{"compound": "Mg3PAs", "space_group": "Cmme", "system": "+2.4% uniaxial strain along [001]", "method": "optB88-vdW", "σ_uniaxial (tensile > 0) [GPa]": 2.034}
{"compound": "Mg3Zn5S4Se4", "space_group": "Pm", "method": "HSE06@PBE", "calculated bandgap energy [eV]": 2.93}
{"compound": "CSi3O8", "space_group": "C2, no. 5", "method": "PBEsol", "electron band mass [m₀]": 0.52}
{"compound": "cadmium cobalt oxide (CdCoO2)", "space_group": "R-3m, no. 166", "system": "+3.6% biaxial (0001) strain at constant perpendicular cell length", "method": "PBEsol", "remark": "doubtful: the average over energy may be far from the value at the Fermi level itself, and can even change the other way", "average DOS within approximately ±0.2 eV of the Fermi level [states/eV per atom]": 1.113}
{"compound": "RuIrSi4", "space_group": "R-3m", "system": "+0.5% biaxial strain in the (0001) plane", "method": "PET-MAD-S 1.6 (machine-learned potential)", "remark": "doubtful: it relaxed to a cell whose proportions differ from the given one's by over 8%", "average volume per atom [A^3/atom]": 15.3}
{"compound": "GeSi5C6", "space_group": "P3m1, no. 156", "method": "HSE06@PBE", "calculated bandgap energy [eV]": 2.62}
{"compound": "Ag2Cu2SeTe", "space_group": "P4mm, no. 99", "method": "HSE06", "calculated bandgap energy [eV]": 0.00}
{"compound": "tin lead germanide (SnPbGe2)", "space_group": "Cm, no. 8", "method": "PBEsol", "ΔE_f [eV/atom]": 0.17}
{"compound": "gold indium tin antimonide (AuIn2Sn2Sb)", "space_group": "R3m, no. 160", "method": "PET-MAD-S 1.6 (machine-learned potential)", "bulk elastic modulus [GPa]": 52}
{"compound": "Ge4SSe2Te", "space_group": "Pm, no. 6", "system": "+1.5% [100] uniaxial strain", "method": "rev-vdW-DF2", "average volume per atom [A^3/atom]": 24.4}
{"compound": "HgZnSSe", "space_group": "P3m1", "system": "+1% biaxial strain in the (11-20) plane, other dimensions held", "method": "vdW-DF-C09", "strain-induced change in total energy [meV/atom]": 2.113, "direction-averaged in-plane stress σ_ip (positive for tension) [GPa]": 1.370}
{"compound": "Pb5Se4Te", "space_group": "C2/m", "system": "at 0.5 GPa", "method": "HSE06", "calculated minimum direct band gap [eV]": 0.898}
{"compound": "magnesium zinc tin oxide (MgZnSn2O6)", "space_group": "R3, no. 146", "method": "r2SCAN", "electron band mass [m₀]": 0.27}
{"compound": "Al2NP", "space_group": "P3m1", "method": "vdW-DF", "bulk elastic modulus [GPa]": 101}
{"compound": "PbSbAsO6", "space_group": "P-31c, no. 163", "system": "(0001) plane strained biaxially by -2.4%", "method": "r2SCAN+rVV10", "calculated minimum direct band gap [eV]": 3.266}
{"compound": "CrS2 (chromium disulfide)", "space_group": "I-42d, no. 122", "method": "rev-vdW-DF2", "remark": "doubtful: the cells may be in different spin or electronic states, so their differences needn't come from the stated change", "magnetic moment per atom [μB per atom]": 0.66}
{"compound": "intermetallic Fe4Co3Pd", "space_group": "P4/mmm, no. 123", "method": "EAM (force field)", "remark": "without LO-TO splitting", "highest optical phonon frequency at Γ [cm⁻¹]": 312}
{"compound": "K4ZnBiAs", "space_group": "R3m", "method": "PET-OMAD-S (machine-learned potential)", "average volume per atom [A^3/atom]": 39.5}
{"compound": "lead iron niobium oxide (Pb2FeNbO6)", "space_group": "Pmm2, no. 25", "system": "ferromagnetic order", "measured": "PbFe0.5Nb0.5O3 (perovskite, Cm): band gap = 2.67 eV (ceramic)", "method": "B3LYP", "remark": "doubtful: the run may have ended in a false, metastable or unconverged electronic or spin state", "calculated bandgap energy [eV]": 0.00}
{"compound": "SnSiO4", "space_group": "P2, no. 3", "system": "+3% [100] uniaxial strain", "method": "PBE+D3(BJ)", "directionally averaged hole effective mass (harmonic mean) [m₀]": 4.639}
{"compound": "AgAuSn2", "space_group": "P-3m1", "system": "on the lattice of AgCuSn2", "method": "PBE", "average DOS within approximately ±0.2 eV of the Fermi level [states/eV per atom]": 0.337, "⟨v_F⟩ [10⁵ m/s]": 10.86, "unscreened plasma energy averaged over polarisation directions [eV]": 7.567, "basal-plane Drude plasma energy ħω_p [eV]": 7.983, "ħω_p,c [eV]": 6.658, "directionally averaged resistivity–mean free path product [10⁻¹⁶ Ω m²]": 10.21}
{"compound": "barium lead tin oxide (BaPbSn2O6)", "space_group": "I-42m, no. 121", "method": "PBE+D3", "ΔE_f [eV/atom]": -1.72}
{"compound": "VSe2", "system": "sheet", "method": "PBEsol", "lowest zone-center optical phonon frequency (negative if imaginary) [cm⁻¹]": 145.1}
{"compound": "rock-salt NaCl", "space_group": "Fm-3m", "system": "+1% uniaxial strain along [001]", "measured": "NaCl (Fm-3m): highest zone-centre phonon = 164 cm⁻¹ (film, far-infrared transmission)", "method": "LDA", "remark": "doubtful; without LO-TO splitting", "highest optical phonon frequency at Γ [cm⁻¹]": 201}
{"compound": "In2GaN2As", "space_group": "P3m1, no. 156", "system": "-1% [0001] uniaxial strain", "method": "PET-OMAD-S (machine-learned potential)", "average volume per atom [A^3/atom]": 17.5}
{"compound": "SnGeSe4", "space_group": "P-3m1", "system": "+2% biaxial strain in the (0001) plane", "method": "r2SCAN+D3(BJ)", "calculated minimum direct band gap [eV]": 0.638}
{"compound": "C40 tantalum disilicide", "method": "MACE-MPA-0 (machine-learned potential)", "total energy with respect to the P6222 structure [meV/atom]": 0.00}
{"compound": "Zn4S3Se", "space_group": "P3m1, no. 156", "method": "PBEsol", "average volume per atom [A^3/atom]": 20.0}
{"compound": "SrHF (strontium hydride fluoride)", "space_group": "F-43m, no. 216", "system": "(001) plane strained biaxially by +0.75%", "method": "PBEsol", "calculated minimum direct band gap [eV]": 4.526}
{"compound": "Sb4Te3Se3", "space_group": "Cm, no. 8", "system": "(001) plane strained biaxially by -0.75%", "method": "LDA", "average volume per atom [A^3/atom]": 28.0}
{"compound": "As4S4TeSe", "space_group": "Imm2, no. 44", "system": "-1.5% [100] uniaxial strain", "method": "r2SCAN+D3(BJ)", "strain-induced change in total energy [meV/atom]": 1.653, "σ_uniaxial (tensile > 0) [GPa]": -1.210}
{"compound": "GeSe2 (germanium(IV) selenide)", "space_group": "I-42d, no. 122", "system": "ε = +4.5% along [001], all other strain components zero", "method": "PBEsol", "lowest zone-center optical phonon frequency (negative if imaginary) [cm⁻¹]": 37.43}